DFT results

tetragonal BaAg2Se2 (No. 139) / r²SCAN / computed electronic band gap 1.17 eV
hexagonal LaYCo6Sn4 (No. 191) / GGA-PBE / enthalpy of formation -0.14 eV atom⁻¹
TiWTe4 (P-6m2) / GGA-PBE (remark: doubtful: the k-mesh, or the interpolation on it, may be too coarse) / near-Fermi-level density of states (DOS, window half-width ≈ 0.2 eV) 0.312 states/eV per atom
WMoS2Se2, sheet, +3.2% uniaxial strain along a shortest lattice vector / rev-vdW-DF2 / strain energy per atom 11.11 meV per atom / uniaxial stress as force per unit width (positive for tension) 3.510 N/m
monoclinic TaWMo2 (No. 10) / GGA-PBE / enthalpy of formation -0.09 eV atom⁻¹
monoclinic ordered Ba0.5Sr0.5TiO3 (No. 6), uniaxial [010] strain of +1.5% / rigid-ion Morse (force field) (remark: doubtful) / strain energy per atom 1.233 meV per atom / longitudinal stress in uniaxial tension (+) or compression (−) 2.090 GPa
monoclinic Nb6As5P (No. 5), +3% isotropic strain within the (001) plane / PET-OMAD-S (machine-learned potential) / strain energy per atom 30.11 meV per atom / average in-plane stress (σ_xx + σ_yy)/2 (tensile > 0) 8.986 GPa
rock salt potassium iodide, uniaxial [110] strain of -1% / GW (G₀W₀@LDA) / computed electronic band gap 6.03 eV; vs lab value: unstrained KI (Fm-3m): band gap 6.17 eV
18H-SiC (P3m1), +2% biaxial strain in the (11-20) plane / HSE06@PBE / computed direct band gap 4.052 eV; vs lab value: unstrained SiC (cubic, F-43m): smallest direct gap 6.0 eV (300 K)
orthorhombic ordered In0.5Ga0.5Se0.5Te0.5 (No. 46), -1% isotropic strain within the (001) plane / GGA-PBEsol / strain energy per atom 1.217 meV per atom / average in-plane stress (σ_xx + σ_yy)/2 (tensile > 0) -0.691 GPa
tetragonal CrP (chromium(III) phosphide) (No. 139) / HSE / net magnetic moment μ 0.00 Bohr magnetons per atom
trigonal MgZn5O6 (No. 156), uniaxial [1-100] strain of -1% / GGA-PBEsol (remark: doubtful) / longitudinal stress in uniaxial tension (+) or compression (−) -1.102 GPa
PdNi2 (P-3m1) / r²SCAN / net magnetic moment μ 0.63 Bohr magnetons per atom
monoclinic ordered Ta0.5Nb0.5As0.5P0.5 (No. 8), uniaxial [010] strain of +1.2% / GGA-PBE / computed electronic band gap 0.00 eV
RhCo2 (C2/m), -3% uniaxial strain along [010] / GGA-PBEsol / computed electronic band gap 0.00 eV
monoclinic SnGe2O6 (No. 5), ε_biax = +2% in the (010) plane, all other strains zero / TPSS / electron effective mass m* 0.43 mₑ
monoclinic Au2Ni3In2 (No. 8) / MACE-MPA-0 (machine-learned potential) / average volume per atom 17.1 Å³/atom
Cd3In (I4/mmm), at 8 GPa / RPBE / near-Fermi-level density of states (DOS, window half-width ≈ 0.2 eV) 0.316 states/eV per atom / Fermi-surface average of v_F 14.54 10⁵ m/s
cubic Na3AgO (No. 221) / HSE06@PBE / computed direct band gap 1.383 eV
Mg2ZnO3 (P-3m1), +0.5% biaxial strain in the (11-20) plane / WC / computed direct band gap 3.091 eV
Bi2Al4O9 (Pbam) / LAK / hole effective mass (harmonic mean over directions) 1.824 mₑ
Ga2Al2P3As (Pm), +2.4% biaxial strain in the (100) plane / PBE+D3(BJ) / computed direct band gap 1.131 eV
hexagonal ordered Si0.5Ge0.5 (No. 194) / GFN1-xTB (tight binding) / minimum optical phonon frequency ω_min at the Γ point (imaginary modes negative) 50.01 cm^-1
monoclinic TiTaNbC3 (No. 6) / SevenNet-l3i5 (machine-learned potential) / enthalpy of formation -0.73 eV atom⁻¹
rhombohedral Ni3Cu3Sn2 (No. 160) / MACE-MPA-0 (machine-learned potential) / average volume per atom 13.6 Å³/atom
trigonal In3PAsSb (No. 156) / GGA-PBEsol (remark: doubtful) / C13 30.60 GPa / C33 100.4 GPa / C44 21.83 GPa
tetragonal Ba2FeNbO6 (barium ferroniobate) (No. 123), +1.5% isotropic strain within the (001) plane / CHGNet 0.3.0 (machine-learned potential) / average volume per atom 14.2 Å³/atom
cubic Al (aluminium) (No. 225) / SevenNet-0 (machine-learned potential) / shear modulus (VRH average) 22.22 GPa / VRH Young's modulus 61.06 GPa / ΔE relative to P63/mmc -0.87 meV per atom / Poisson's ratio ν_H in the Hill approximation 0.374 / longitudinal wave speed c_L in a polycrystal 6.366 km s⁻¹ / polycrystalline shear wave velocity 2.857 km s⁻¹; vs lab value: shear modulus 26 GPa (fcc), Young's modulus 72 GPa (fcc, 293 K), Poisson's ratio 0.345 (fcc), longitudinal speed of sound 6260 m/s, or 6.26 km/s (from measured elastic properties), transverse speed of sound 3.13 km/s
beta-PbO2 (P42/mnm) / GGA-PBE / average volume per atom 14.8 Å³/atom; vs lab value: volume 13.88 Å³/atom (diffraction)
tetragonal KLi2AsO4 (No. 121) / GGA-PBEsol (remark: without LO-TO splitting) / highest phonon wavenumber at q = 0 (without LO–TO splitting) 771 cm^-1
TiGe (P63/mmc), on the lattice of SnGe / GGA-PBE / minimum optical phonon frequency ω_min at the Γ point (imaginary modes negative) 84.25 cm^-1
K2NiF4-type dicalcium germanate, external pressure of 5 GPa / r²SCAN / average volume per atom 11.3 Å³/atom; vs lab value: Ca2GeO4 (Pnma) at ambient pressure: volume 14.46 Å³/atom (295 K, diffraction)